Computed values

1. alpha-Fe$_2$O$_3$ (space group R-3c): r²SCAN+U largest atomic moment 3.89 μB, magnetisation 0.00 T, lead of parallel spins over the best other order -254 meV per magnetic atom; vs lab value: ordered moment 4.9 μB (α, for Fe, 4.2 K), saturation magnetisation 0.00276 T (hematite (α), weak parasitic ferromagnetism, approximate)
2. Cu1 Li3 Ni4 (space group Pmna): r2SCAN largest atomic moment 0.43 μB, magnetisation 0.17 T, size of the spin polarisation at Fermi level 41 %, lead of parallel spins over the best other order 7 meV per magnetic atom
3. H1 Ni1 O2 (space group Cm): r²SCAN+U largest atomic moment 1.01 μB, magnetisation 0.35 T, lead of parallel spins over the best other order 3 meV per magnetic atom
4. Fe4 Hf1 Mn1 (space group F-43m): r2SCAN largest atomic moment 3.61 μB, magnetisation 1.67 T, size of the spin polarisation at Fermi level 3 %, lead of parallel spins over the best other order 131 meV per magnetic atom
5. Ba1 Ca1 Fe4 O7 (space group Cc): r²SCAN+U largest atomic moment 3.70 μB, magnetisation 0.00 T, lead of parallel spins over the best other order -106 meV per magnetic atom
6. Ce1 Pt3 Si1 (space group P4mm): r2SCAN (remark: the magnetic order is undecided) largest atomic moment 0.89 μB, magnetisation 0.00 T, size of the spin polarisation at Fermi level 0.00 %, lead of parallel spins over the best other order -2 meV per magnetic atom; vs lab value: ordered moment 0.17 μB (tetragonal noncentrosymmetric, single crystal, for Ce, neutron diffraction)
7. Ge2 Mn1 Sc1 (space group Pbam): r2SCAN largest atomic moment 3.23 μB, magnetisation 0.00 T, size of the spin polarisation at Fermi level 0.00 %, lead of parallel spins over the best other order -32 meV per magnetic atom
8. CuNbO3F (space group P-1): r2SCAN largest atomic moment 0.70 μB, magnetisation 0.00 T, lead of parallel spins over the best other order -7 meV per magnetic atom